Calculated properties

Sn6O (P-31m), at 2 GPa | SevenNet-0 (machine-learned potential) | V/N: 22.7 A^3/atom
bct indium | PBE+D3 | electronic DOS in a window of about ±0.2 eV centered on the Fermi energy: 0.468 states/eV per atom | mean carrier speed at the Fermi energy: 14.41 10⁵ m/s
BaAl2TiO6 (P4/mmm), on the lattice of BaAl2ZrO6 | DFT (PBEsol) | ⟨d_NN⟩: 1.989 Å | mean bond length between the Ti site and its 12 nearest neighbours: 2.501 Å
SnGeSSe (Pm), +2.25% shear strain between [010] and [100] | HSE06@PBE | calculated band gap: 0.95 eV
cubic silver oxide | DFT (PBE) (remark: without LO-TO splitting) | highest optical phonon frequency at Γ: 515 cm-1; vs lab value: highest zone-centre phonon 540 cm⁻¹ (powder, 300 K, far-infrared absorption)
PdCo (R-3m), -2.25% biaxial strain in the (0001) plane, other dimensions held | DFT (r2SCAN) (remark: not the ground state) | electronic DOS in a window of about ±0.4 eV centered on the Fermi energy: 1.240 states/eV per atom | max. atomic spin moment m_s: 2.039 μ_B; vs lab value: unstrained PdCo (alloy, Fm-3m): ordered moment 2 μB (for Co, neutron diffuse scattering)
GeSi3 (Pm), -3% biaxial strain in the (001) plane | DFT (PBE) | mean in-plane normal stress in the tension-positive convention: -6.572 GPa
zinc blende silicon carbide, at 2.5 GPa | PW91 (remark: without LO-TO splitting) | highest optical phonon frequency at Γ: 784 cm-1; vs lab value: SiC (3C (zinc blende), F-43m) at ambient pressure: highest zone-centre phonon 797.5 cm⁻¹ (292 K, FTIR reflectance)
TiGeSi2N4O2 (P1) | DFT (PBEsol) | calculated direct gap E_g,dir: 2.626 eV
Sc3GaO6 (R3), at 10 GPa | DFT (LDA) | hole conductivity effective mass (directional harmonic mean): 1.159 m_0
AlN (Fm-3m), at 6 GPa | DFT (PBE) | V/N: 8.3 A^3/atom; vs lab value: AlN (P63mc) at ambient pressure: volume 10.43 Å³/atom (diffraction)
GaBN2 (P-4m2) | DFT (PBEsol) | hole conductivity effective mass (directional harmonic mean): 0.539 m_0
NiAs-type magnesium selenide | PET-OMat-S (machine-learned potential) | V/N: 21.0 A^3/atom
Mg3HgO4 (Cmmm) | DFT (PBE) (remark: without LO-TO splitting) | highest optical phonon frequency at Γ: 545 cm-1
rhombohedral BiFeO3 (R3c) | DFT (PBE) | V/N: 12.8 A^3/atom; vs lab value: volume 12.47 Å³/atom (295 K, diffraction)
Pb4MgSe3Te2 (R3m) | DFT (PBE) | hole conductivity effective mass (directional harmonic mean): 0.172 m_0 | Hill shear modulus: 22.41 GPa | polycrystalline Young's modulus (Hill): 57.65 GPa | Poisson's ratio (Voigt–Reuss–Hill average): 0.286 | isotropic aggregate V_P: 3.183 km/s
PtSe2 (platinum diselenide), isolated sheet | DFT (r2SCAN) | electron affinity: 4.39 eV
Ga3AlAs3Sb (Amm2) | DFT (r2SCAN) | calculated band gap: 0.68 eV
Ni2GeTi (Pmmn) | MACE-MPA-0 (machine-learned potential) | V/N: 12.7 A^3/atom
Mn2HgSn (Pmmm) | DFT (LDA) | magnetic moment per atom: 0.00 μB/atom
VBO3 (R-3c), on the lattice of CrBO3 | DFT (PBE) | calculated band gap: 0.00 eV
MgSeO4 (Cmcm) | r²SCAN0 | calculated direct gap E_g,dir: 6.297 eV
beta-AgLi (Pm-3m) | PBE+D3(BJ) | elastic constant C44: 37.95 GPa | Poisson's ratio (Voigt–Reuss–Hill average): 0.333
Cd4HgS5 (Imm2) | Stillinger-Weber (force field) | Hill shear modulus: 37.66 GPa | polycrystalline Young's modulus (Hill): 94.08 GPa